Computed values

Q: What does PBEsol give for a neutral Ga vacancy in LiGaI4 (I-4) (48-atom cell, from the pure elements)?
A: The ΔEf is 3.49 eV.

Task: estimate the vdW-DF-C09 result for CaHfIr (#129).
Answer: N(E) within ~0.2 eV of EF 1.028 states/eV per atom

Task: estimate the r²SCAN result for As substituting for Te (next to 4 Hg) in Cd2Hg2ZnTe5 (I-4m2) (10% As).
Answer: a-axis lattice constant 4.492 Å, length of lattice vector c 32.78 Å, average of the 4 shortest interatomic distances from the doping site 2.589 Å and per-atom volume change ΔV/V0 -2.547 %

Q: What does PBEsol give for BeZn2Te3 (#156)?
A: The formation energy per atom is -0.36 eV/atom.

Task: estimate the r²SCAN+D3(BJ)-ATM result for Ba2LaRuO6 (P-1) (remark: not the ground state).
Answer: maximum local spin moment 1.816 Bohr magnetons
Measurements on it find an ordered moment of 1.96 μB (powder, for Ru, neutron diffraction).

Task: estimate the PBEsol result for La2Zn2SiGe (#20).
Answer: compression modulus 80 GPa

Task: estimate the PBEsol result for Na5GaGe2(100) surface (#11) (film thickness 11.1 Å).
Answer: surface energy per unit area 0.36 J/m2

Task: estimate the r²SCAN+D3(BJ) result for HfTiO4 (#109).
Answer: formation energy referenced to the P42/mnm phases of TiO2 and HfO2 23.62 meV/atom

Task: estimate the LDA result for CaLaPTe(11-20) surface (#160) (film thickness 6.5 Å).
Answer: calculated Eg 0.47 eV

Task: estimate the r²SCAN+rVV10 result for an In_{Zn} center in SrPtZn (#187) (1 out of 8).
Answer: N(E) within ~0.4 eV of EF 0.399 states/eV per atom

Task: estimate the HSE06 result for Co2Pd6Ni(100) surface (#69) (film thickness 5.7 Å) (remark: doubtful: the cells may be in different spin or electronic states, so their differences needn't come from the stated change).
Answer: magnetic moment 0.82 μB per atom

Q: What does PBEsol give for Zr4PtIn3 (#123)?
A: The mean atomic volume is 20.4 Å^3/atom.

Q: What does BLYP give for Fe5Al4Si(110) surface (#123) (film thickness 8.0 Å)?
A: The N(E) within ~0.2 eV of EF is 0.911 states/eV per atom, the spin polarization near EF is -51.81 % and the maximum local spin moment is 1.923 Bohr magnetons.

Q: What does TASK give for Sr2HfTe4 (Pbam)?
A: The calculated Eg is 1.32 eV.

Q: What does r²SCAN give for PbSnSSe (C2/m)?
A: The unit cell dimension b is 4.242 Å, the length of lattice vector c is 14.07 Å and the mean interatomic distance between selenium and its 6 nearest neighbouring atoms is 3.038 Å.

Q: What does r²SCAN+SOC give for a C_{S} center in Pd2InS3 (#164) (1 out of 18)?
A: The N(E) within ~0.4 eV of EF is 0.331 states/eV per atom.

Q: What does HISS give for Nb6NiCu(100) surface (#139) (film thickness 4.6 Å) (remark: doubtful: it includes the strain energy of another functional's geometry)?
A: The surface energy per unit area is 2.26 J/m2.

Task: estimate the PBEsol result for Y2Mn3FeGe4 (#21).
Answer: N(E) within ~0.4 eV of EF 0.618 states/eV per atom, spin polarization near EF -17.43 %, maximum local spin moment 2.100 Bohr magnetons and formation energy referenced to the I4/mmm phases of YMn2Ge2 and YFe2Ge2 -4.014 meV/atom

Q: What does r²SCAN give for Cs2InBiI6(10-10) surface (#148) (film thickness 7.7 Å)?
A: The surface energy per unit area is 0.12 J/m2.

Q: What does HSE06 give for CaPb2SnTe4 (#10) (remark: doubtful)?
A: The hole effective mass (harmonic mean over directions) is 0.095 m_e.

Task: estimate the SOGGA result for a Mn_{Nb} center in Ta2NbSi2 (#127) (1 out of 6).
Answer: ΔE_sub 0.79 eV

Q: What does PBEsol give for a Sb_{Te} center (3-fold site) in BiTeO4 (#1) (1 out of 8) (remark: doubtful)?
A: The ΔE_sub is 0.35 eV.

Task: estimate the HSEsol result for CaRuBN(100) surface (#129) (film thickness 7.1 Å) (remark: doubtful: it includes the strain energy of another functional's geometry).
Answer: surface energy per unit area 1.85 J/m2

Q: What does PBEsol give for LaZnAsN (P63mc)?
A: The N(E) within ~0.4 eV of EF is 0.789 states/eV per atom.

Task: estimate the rSCAN result for a Sb_{Sn} center in SnGe4 (#12) (1 out of 6) (remark: doubtful: it includes the strain energy of another functional's geometry).
Answer: ΔE_sub 0.22 eV

Task: estimate the HSE06 result for δ-Al3Ni2.
Answer: N(E) within ~0.4 eV of EF 0.216 states/eV per atom

Task: estimate the HSE06 result for Cd5OS4(100) surface (#119) (film thickness 4.1 Å) (remark: doubtful: the cells may differ in a second way, such as a distortion that only some of them made, so their differences needn't come from the stated change).
Answer: calculated lowest direct band-gap energy E_dir 2.478 eV

Task: estimate the SCAN+rVV10 result for LiBaAlF6(11-20) surface (#149) (film thickness 10.3 Å) (remark: doubtful: it includes the strain energy of another functional's geometry).
Answer: surface energy per unit area 0.70 J/m2

Q: What does AM05 give for Nb6CuAs2 (#189)?
A: The formation energy per atom is -0.30 eV/atom.

Q: What does r²SCAN give for Ti2NbSn(001) surface (#63) (film thickness 9.4 Å)?
A: The surface energy per unit area is 1.84 J/m2.

Task: estimate the vdW-DF result for a V_{Li}⁰ center (site 1 of 6) in Li3TaO4 (#13) (supercell of 48 atoms).
Answer: cell spin magnetic moment 1 Bohr magnetons and maximum local spin moment 0.507 Bohr magnetons

Q: What does HSEsol give for LiTl2GaF6(11-20) surface (#164) (film thickness 5.9 Å)?
A: The electron affinity (EA) is 2.10 eV.